DFT results

Calculations on Ta₂Si (I4/mcm) with DFT-LDA (remark: doubtful: it includes the strain energy of another functional's geometry) yield a ΔH_f of -0.56 eV/atom. Experimentally, it has a formation enthalpy of -125.6 kJ/mol (tetragonal). With r²SCAN, we obtain for GeCuPF (P4/mmm) (on the lattice of SnCuPF) a bulk modulus B_0 of 39 GPa. Calculations on an atomically thin sheet of CaH₂O₂ (-3% biaxial strain in its plane) with GGA-PBEsol yield an ionisation energy of 4.62 eV. With GGA-PBE, we obtain for Ga2AlAs2Sb (Cm) (-1.5% uniaxial strain along [001]) a mean atomic volume of 25.5 Å³/atom. Calculations on ordered W₀.₅Mo₀.₅Se₂ (Cc) with GW (G0W0@PBE) yield a calculated min. direct gap of 1.439 eV. Measurements on W0.5Mo0.5Se2 (alloy, P63/mmc) find a smallest direct gap of 1.6 eV (80 K, reflectance). Calculations on PtCo₃GeSi₃ (Pm) with GGA-PBE yield a shortest Ge–neighbor distance in the first coordination shell of 2.357 angstrom and a distance from germanium to the furthest atom in its first coordination sphere of 2.791 angstrom. With GLLB-SC, we obtain for Y₂TaNbO₈ (P2) (at 4 GPa) a direction-averaged hole mass m_h (harmonic mean) of 2.037 mₑ. With SCAN, we obtain for Sn2Si3Ge5 (I-4m2) (remark: doubtful: it includes the strain energy of another functional's geometry) a ΔH_f of 0.08 eV/atom. Calculations on Pb3C2Ge (Cm) with PBE+D3 yield a ΔH_f of 1.20 eV/atom. Calculations on B2 CoAl (Pm-3m) (+0.5% biaxial strain in the (110) plane) with r²SCAN yield a mean atomic volume of 11.3 Å³/atom. With PET-OMat-S (machine-learned potential), we obtain for an atomically thin sheet of Sc₂SeTe₂ a lowest Γ-point phonon frequency excluding acoustic modes (imaginary reported as negative) of 50.86 cm^-1. Calculations on TaNb2CN2 (P-6m2) (+4.5% biaxial strain in the (0001) plane, other dimensions held) with GGA-PBEsol yield a calculated band gap of 0.00 eV.